Computed values

| crystal | space group | system | method | a-axis length [angstrom] | lattice parameter c [angstrom] | volumetric mass density [g cm⁻³] | average nearest-neighbor distance [angstrom] | expt. |
|---|---|---|---|---|---|---|---|---|
| HfMn6Sn6 | P6/mmm | spins ferromagnetic | PBE | 5.395 | 8.963 | 8.971 | 2.740 | HfMn6Sn6 (P6/mmm): a = 5.449, c = 8.977 Å (300 K, neutron powder diffraction) |